Simulation summary

Task: estimate the GGA-PBEsol result for tetragonal Ti5Mn4Co (space group P4/mmm, no. 123).
Answer: density of states N(E) averaged over approximately EF ± 0.4 eV 0.996 states/eV per atom, spin polarization around the Fermi energy -24.30 % and maximum spin magnetic moment on a single atom 0.842 Bohr magnetons

Q: What does revPBE0 give for substitutional S on the O site (S(O)) (site 1 of 2) in monoclinic NaMn3O6 (space group C2/m, no. 12) (substitution level 1/18) (remark: doubtful)?
A: The calculated E_LUMO − E_HOMO is 0.000 eV.

Q: What does r²SCAN give for substitutional La on the Y site (La(Y)) (next to 3 P and 3 Te) in rhombohedral Y8P3Te4Se (space group R-3m, no. 166) (substitution level 1/16)?
A: The unit-cell edge length a is 8.310 angstrom, the c lattice constant is 21.23 angstrom, the mean dopant-site bond length (CN = 6) is 3.067 angstrom and the change in cell volume per atom is 1.176 %.

Task: estimate the r²SCAN+SOC result for a neutral vacancy on the Au sublattice (V(Au)) (site 4 of 4) in tetragonal Au9AgIn2 (space group P4/mmm, no. 123) (24-site supercell).
Answer: density of states N(E) averaged over approximately EF ± 0.4 eV 0.313 states/eV per atom

Q: What does GGA-PBEsol give for substitutional H on the O site (H(O)) in beta-BeO (substitution level 1/32)?
A: The substitutional energy is 8.9 eV.

Q: What does r²SCAN give for monoclinic Fe2Pt2Pd5 (space group C2/m, no. 12) (remark: doubtful: it includes the strain energy of another functional's geometry)?
A: The E_form is -0.2 eV atom⁻¹.

Task: estimate the GGA-PBEsol result for substitutional Pb on the Sn site (Pb(Sn)) in trigonal In7Sn2 (space group P-31m, no. 162) (substitution level 1/6).
Answer: density of states N(E) averaged over approximately EF ± 0.4 eV 0.471 states/eV per atom

Q: What does HSE give for substitutional Co on the Ir site (Co(Ir)) in cubic RuIr3 (space group Pm-3m, no. 221) (substitution level 1/24)?
A: The density of states N(E) averaged over approximately EF ± 0.4 eV is 0.632 states/eV per atom, the spin polarization around the Fermi energy is -1.97 %, the net spin magnetic moment per cell is 2.764 Bohr magnetons and the maximum spin magnetic moment on a single atom is 2.357 Bohr magnetons.

Q: What does DFT-LDA give for S substituting for O (4-fold site) in orthorhombic LaScO3 (space group Pnma) (1 in 24) (remark: doubtful: it includes the strain energy of another functional's geometry)?
A: The substitutional energy is 4.2 eV.

Task: estimate the r²SCAN+D3(BJ) result for trigonal ZnRe2O8 (space group P-3m1, no. 164) (remark: doubtful: the pseudopotential, basis or grid may have caused an error).
Answer: c lattice constant 6.056 angstrom, D_calc 5.452 g/cm^3 and mean spacing of neighbouring layers 6.056 angstrom
In experiments on it, c = 6.159 Å (single crystal, 295 K, single-crystal X-ray diffraction). In experiments on ZnRe2O8 (phase not stated), the density is 5.46 g/cm³.

Task: estimate the HSE result for the hexagonal Rh3Cu(11-20) surface (space group P-6m2, no. 187) (5.3 Å thick film).
Answer: E_vac − EF 4.4 eV

Task: estimate the r²SCAN+SOC result for neutral Pd on the Sc site (Pd(Sc)) (14-fold site) in rhombohedral Sc4PdAu2Ga (space group R-3m, no. 166) (32 atoms per supercell, pure elements as reference) (remark: doubtful: it includes the strain energy of another functional's geometry).
Answer: formation energy E_f 0.4 eV